Computed values

* ZrAu4 (I4/m), (001)-plane biaxial strain: +1%: r2SCAN+SOC volume 18.0 Å³ per atom
* TaNbCr2Co2 (Imm2): DFT (PBEsol) volume 12.8 Å³ per atom
* FeB-type TiSi: PET-OMat-S (machine-learned potential) volume 14.9 Å³ per atom
* BaAg2HfSe4 (I222): DFT (r2SCAN) volume 28.4 Å³ per atom
* HfPd2Co (P4/mmm): DFT (PBEsol) volume 14.4 Å³ per atom
* HgPb4S3Se2 (I4/mmm): PET-OMat-S (machine-learned potential) volume 27.7 Å³ per atom
* CuMoO4-III, (001)-plane biaxial strain: +1%: MACE-MPA-0 (machine-learned potential) volume 11.9 Å³ per atom [experiment: unstrained CuMoO4 (P-1): volume = 11.13 Å³/atom (diffraction)]
* OsTl2 (Fddd): DFT (PBEsol) volume 23.6 Å³ per atom
* LaAgTiO4 (P4/nmm), at 9 GPa: PET-OMAD-S (machine-learned potential) volume 12.4 Å³ per atom [experiment: LaAgTiO4 (P4/nmm) at ambient pressure: volume = 13.31 Å³/atom (diffraction)]
* Mg4TiSnO8 (P-1), (001)-plane biaxial strain: -0.5%: rigid-ion Morse (force field) volume 12.2 Å³ per atom
* Nb4GaC2As (P-6m2): BEEF-vdW volume 14.6 Å³ per atom
* ScZr5N6 (C2/m), pressurized to 4 GPa: PET-OMat-S (machine-learned potential) volume 11.8 Å³ per atom
* Sn2Pb3STe4 (C2/m): DFT (PBEsol) volume 30.8 Å³ per atom
* C12H4I4O2S4 (P-1), pressurized to 4 GPa: rVV10 volume 14.4 Å³ per atom [experiment: C12H4I4O2S4 (P-1) at ambient pressure: volume = 17.76 Å³/atom (300 K, diffraction)]
* orthorhombic PdSi, pressurized to 1.5 GPa: DFT (r2SCAN) volume 14.7 Å³ per atom [experiment: PdSi (Pnma) at ambient pressure: volume = 14.65 Å³/atom (diffraction)]
* La3FeO6 (Cmc2_1): PET-OMat-S (machine-learned potential) volume 16.1 Å³ per atom